TASK predicts that Cu2Ga2Te3S (C2) has a computed band gap of 1.24 eV.

MACE-MPA-0 (machine-learned potential) gives K2B2ZrO6 (R-3m) a formation energy of -2.75 eV per atom.

MS1 predicts that PdIrGe (P63mc) has a volume of 14.9 Å³ per atom.

PET-OMat-S (machine-learned potential) predicts that MgNi2AuN (P4/mmm) has a formation energy of -0.24 eV per atom.

r2SCAN-L gives the Ga-Au-Bi compound GaAuBi2 (R3m) a volume of 32.8 Å³ per atom.

revTPSS gives ordered Ge0.75Sn0.25 (R3m) (remark: doubtful: it includes the strain energy of another functional's geometry) a formation energy of 0.04 eV per atom.

r²SCAN predicts that Ag2InBS4 (I-4) (biaxially strained by +2% in the (001) plane) has a strain normal to the (001) plane of -2.934 %.

r²SCAN gives InGa2AlN2Sb2 (Pm) a lowest optical phonon at the zone centre (negative if imaginary) of 39.92 cm⁻¹.

PBEsol gives K3NbSe4 (I-43m) a lowest optical phonon at the zone centre (negative if imaginary) of 57.11 cm⁻¹, a mean electronic relative permittivity of 4.789, a long-wavelength refractive index (mean over directions) of 2.188 and a birefringence (extraordinary less ordinary index) of 0.000.

MACE-MPA-0 (machine-learned potential) predicts that the Nb-Fe-Pd compound Nb3Fe2Pd (P4/mmm) has a volume of 15.3 Å³ per atom.

PBEsol predicts that the Cr-Ni-Pt compound Cr2Ni3Pt3 (Fmmm) has a density of states within about 0.4 eV of the Fermi level of 1.193 states/eV per atom, a spin polarisation near the Fermi level of 60.50 %, a shear modulus (Hill average) of 120.5 GPa, a Young's modulus (Hill average) of 309.4 GPa, a highest zone-centre vibration of the computed cell of 273.5 cm⁻¹ and a largest spin moment on one atom of 2.412 μB.

SevenNet-0 (machine-learned potential) predicts that the Mg-In-Sn compound Mg9InSn2 (P4/mmm) has a volume of 22.8 Å³ per atom.

HSE06 gives Si6CSn4Ge (P1) a computed band gap of 0.36 eV.

MACE-MPA-0 (machine-learned potential) predicts that AlPSe4 (I-4) has a formation energy of -0.38 eV per atom.

r²SCAN predicts that SiC (I212121) (at 5 gigapascals) has a volume of 10.7 Å³ per atom. Measurements on SiC (R3m) at ambient pressure find a volume of 10.33 Å³/atom (diffraction).

revTPSS predicts that Ti2VGe2Si4 (C222) has a formation energy of -0.62 eV per atom.

PBEsol predicts that Al2BN2P (Imm2) has a bulk modulus of 181 GPa.

r²SCAN predicts that the Ta-Nb-Pd compound TaNb6Pd (I4/mmm) has a density of states within about 0.2 eV of the Fermi level of 0.774 states/eV per atom.

PBEsol gives fluorite-type LaH2 (Fm-3m) a density of states within about 0.4 eV of the Fermi level of 0.311 states/eV per atom, a Drude plasma energy (mean over directions) of 3.927 eV and a resistivity times mean free path, ρλ (mean over directions) of 16.88 10⁻¹⁶ Ω m². In experiments on LaH2 (Fm-3m), the plasma energy is 3.88 eV (film, ellipsometry).

r²SCAN gives Ga4N3Sb (P3m1) (using the Ga4N3As cell parameters) a density of states within about 0.2 eV of the Fermi level of 0.285 states/eV per atom.

r2SCAN+SOC gives the yttrium ruthenium phosphide YRu2P2 (I4/mmm) (+2.25% [100]/[001] shear strain) a density of states within about 0.2 eV of the Fermi level of 0.357 states/eV per atom.

PBEsol predicts that the magnesium cadmium zinc selenide MgCd3Zn2Se6 (P3m1) has a bulk modulus of 54 GPa.

MACE-MPA-0 (machine-learned potential) gives Sb2Te2O7 (C2/m) (remark: without LO-TO splitting) a highest zone-center phonon frequency of 676 cm⁻¹.

PBEsol gives the potassium copper oxide KCu3O2 (P-3m1) a formation energy of -0.69 eV per atom.

HSE12s gives the Ba-Ca-Mg-Au compound BaCaMgAu2 (I-4m2) a density of states within about 0.2 eV of the Fermi level of 0.547 states/eV per atom.

r²SCAN gives the magnesium gallium oxide MgGa4O7 (C2/c) (at 3 gigapascals) (remark: without LO-TO splitting) a highest zone-center phonon frequency of 813 cm⁻¹.

r²SCAN predicts that the sodium manganese hydride Na3MnH6 (R-3) has a formation energy of -0.20 eV per atom.

PBEsol gives the lithium indium oxide LiInO2 (P3m1) a static dielectric constant of 11.3.

r²SCAN gives Y2C3N6 (C2/m) (-1.2% biaxial strain in the (001) plane) a lattice constant a of 14.13 Å, a lattice constant b of 3.734 Å, a lattice constant c of 5.238 Å, a density of 3.598 g/cm³, a mean distance to the nearest neighbour of 1.423 Å and a shortest distance from N to its first shell of neighbours of 1.206 Å.

PBEsol+DMFT predicts that SrRhP (P-6m2) has a computed band gap of 0.00 eV.

HSEsol gives Ca2In3GaTe8 (Pm) (+3.6% biaxial strain in the (010) plane) a lowest optical phonon at the zone centre (negative if imaginary) of 20.77 cm⁻¹.

MACE-MPA-0 (machine-learned potential) predicts that ZrTiTa2Mo6 (Amm2) has a shear modulus (Hill average) of 73.45 GPa, a Young's modulus (Hill average) of 198.5 GPa, a highest zone-centre vibration of the computed cell of 246.0 cm⁻¹, an energy of mixing from TiTaMo3 and ZrTaMo3 in the Fmm2 structure of 1.131 meV/atom, a Poisson's ratio (Hill average) of 0.351 and a longitudinal speed of sound in a polycrystal of 5.487 km/s.